Q: What does r²SCAN+rVV10 give for FePd2O6 (#162)?
A: The bulk modulus divided by modulus of rigidity is 1.75, the longitudinal acoustic velocity is 4.71 km s⁻¹, the v_t is 2.69 km s⁻¹, the average sound speed v_avg is 2.99 km s⁻¹, the Debye characteristic temperature is 399 K and the κ_min is 1.1 W/m·K.

Q: What does DFT-HSE06 give for clinopyroxene NaFeGe2O6?
A: The largest sphere-integrated Fe moment magnitude is 4.02 Bohr magnetons and the largest sphere-integrated O moment magnitude is 0.11 Bohr magnetons.
As measured, it has an ordered moment of 4.09 μB (single crystal, for Fe, single-crystal neutron diffraction).